First-principles data

## SnGe2N4 in Imma, No. 74, biaxially strained by +1.5% in the (010) plane, cell otherwise fixed
DFT-PBEsol results
computed band gap: 0.54 eV

## Hg2Zn2Se3Te in Cm
HSEsol results
computed band gap: 0.69 eV

## TaNb3As4 in C2, No. 5
DFT-PBEsol results
computed band gap: 0.00 eV

## InNbO3 in R3m, No. 160
HSE12 results
computed band gap: 1.77 eV

## Hf2SnPtSe8 in P2/m, No. 10, uniaxially strained by +2.4% along [100]
HSE06+D3(BJ) results
computed band gap: 0.00 eV

## Mg2AsN3 in Cmc21
DFT (LDA) results
computed band gap: 2.71 eV

## EuRhSi in P4/nmm, No. 129
DFT-PBEsol results
computed band gap: 0.00 eV

## lead(II) sulfide in P2_1/m, No. 11, under an applied pressure of 6 GPa
DD-RSH-CAM results
computed band gap: 0.58 eV
measured: PbS (Fm-3m) at ambient pressure: band gap = 0.41 eV (powder, diffuse reflectance)

## calcium telluride in P6_3/mmc, No. 194, ε = +1.5% along [1-100], all other strain components zero
TASK results
computed band gap: 2.91 eV
measured: unstrained CaTe (Fm-3m): optical gap = 4.1 eV

## Na2Mg2Si2O7 in P-31m, No. 162
PBE0 results
computed band gap: 6.61 eV

## WZrTa2Ge2 in I4mm, on the lattice of HfZrTa2Ge2
HSE12s results
computed band gap: 0.00 eV

## wurtzite-derived Mg2SbN3 in Cmc2_1, No. 36
hybrid DFT (HSE06) results
computed band gap: 2.72 eV

## Ti2ZrMoN4 in P-6m2, No. 187
OFR2 results
computed band gap: 0.00 eV

## TiSi3C4 in P3m1, No. 156, uniaxially strained by +2.4% along [1-100]
M08-HX results
computed band gap: 3.74 eV

## AuPd2In in P4/mmm, No. 123
MS0 results
computed band gap: 0.00 eV

## Al5As3Sb2 in Imm2, No. 44
DFT (LDA) results
computed band gap: 0.68 eV